HISS gives tetragonal La2GaSi2 (P4/mbm) (on the lattice of Y2GaSi2) a computed band gap of 0.0 eV.

hybrid DFT (HSE06) predicts that cubic SrCaCdGa (F-43m) has a computed band gap of 0.0 eV.

HSE12s gives triclinic Cs2Ga2BrCl5 (P1) (+1% biaxial strain in the (001) plane) a computed band gap of 4.9 eV.

As measured, LaWN3 (R3c) has a band gap of 1.2 eV (powder). hybrid DFT (HSE06) predicts that orthorhombic lanthanum tungsten nitride (Cmcm) has a computed band gap of 2.1 eV.